We ran HSE06 on SrScSb (space group #129) and found that its DOS within ~0.4 eV of EF is 0.533 states/eV per atom. We ran HSE06 on Pt incorporated on the Ni sublattice (Pt_{Ni}) in Fe2NiGa (space group #123) (25% Pt) and found that its DOS within ~0.4 eV of EF is 0.331 states/eV per atom, its spin polarization near EF is -27.80 %, its net magnetic moment of the simulation cell (spin only) is 25.04 μB and its maximum atom-resolved spin moment is 3.200 μB. We ran HSE06 on Au incorporated on the Ni sublattice (Au_{Ni}) (site 2 of 2) in Ni2AgCuIn8 (space group #89) (1 in 4) (remark: doubtful: it includes the strain energy of another functional's geometry) and found that its substitutional energy is -0.01 eV. When Sb substituting for Sn (10-fold site) in Au7In6Sn2 (space group R3) (1 in 4) is calculated with r2SCAN, the unit-cell parameter a is 7.886 Å, the unit-cell edge length c is 19.51 Å, the average bond length at the dopant site (10 nearest neighbors) is 3.286 Å and the relative variation of the volume per atom is -0.694 %. We ran r2SCAN on Cu incorporated on the Zn sublattice (Cu_{Zn}) in K2ZnBr4 (space group #11) (12.5% Cu) and found that its calculated maximum gap around the Fermi energy is 3.489 eV and its calculated energy separation between the highest filled and lowest empty states is 0.435 eV. We ran r2SCAN on the V4InC2Sb(11-20) surface (space group #187) (6.1 Å film) and found that its nearest-neighbor distance averaged over all atoms is 2.163 Å, its distance between the top and bottom atomic planes of the slab is 5.838 Å and its min. internuclear distance is 1.930 Å. When Mn4RhAu3Sb4 (space group #215) is calculated with LDA (remark: doubtful), the spin polarization near EF is -12.84 %. We ran HSE06 on the SrAg2Zn2(100) surface (space group #129) (4.5 Å film) (remark: doubtful) and found that its DOS within ~0.2 eV of EF is 0.383 states/eV per atom. We ran r2SCAN on Pb incorporated on the In sublattice (Pb_{In}) (12-fold site) in LaAuIn5 (space group #123) (1 in 20) and found that its unit-cell parameter a is 4.838 Å, its unit-cell edge length c is 7.719 Å, its average bond length at the dopant site (12 nearest neighbors) is 3.407 Å and its relative variation of the volume per atom is 0.702 %. We ran r2SCAN on Ga incorporated on the Pb sublattice (Ga_{Pb}) in pyrite-type PbO2 (1 in 8) and found that its calculated energy separation between the highest filled and lowest empty states is 0.000 eV. When a slab cut parallel to the (101) plane of TaAu (about 12 Å thick ({111} on the underlying cubic axes), with Zr for the outermost Ta) is calculated with r2SCAN, the WF is 4.20 eV. We ran r2SCAN+D3(BJ)-ATM on the (100) surface of BaPd2Sn2 (space group P4/nmm) (7.1 Å film) and found that its WF is 3.49 eV. We ran PBE0-1/3 on K2MgSnS4 (space group #121) and found that its average volume per atom is 25.2 Å³ per atom. When Cl incorporated on the B sublattice (Cl_{B}) in IrB (space group #187) (1 in 18) is calculated with HSE06, the substitutional energy is 3.81 eV. We ran r2SCAN on FeB (space group #141) and found that its magnetic moment per atom is 1.06 μB per atom. Measurements on FeB (Pnma) find a net moment of 0.55 μB/atom (from magnetic isotherms, on a polycrystal). We ran SevenNet-0 (machine-learned potential) on the Nb2Mn3Al(10-10) surface (space group #194) (4.2 Å film) and found that its specific surface energy is 2.43 J m⁻².